Simulation summary

tetragonal NbWC in P4/nmm; r²SCAN+SOC; E_form -0.4 eV per atom
tetragonal Al3PSb2 in I-4m2; GGA-PBE; E_form -0.3 eV per atom
trigonal TiCu in P3m1; LDA (remark: doubtful: it relaxed to a cell whose proportions differ from the given one's by over 8%); E_form 0.1 eV per atom [expt.: TiCu (P4/nmm): formation enthalpy -19.2 kJ/mol, or -0.0995 eV/atom (powder, high-temperature calorimetry)]
tetragonal InAl2P2As in I-4m2; PBE+D3(BJ) (remark: doubtful: it includes the strain energy of another functional's geometry); E_form -0.4 eV per atom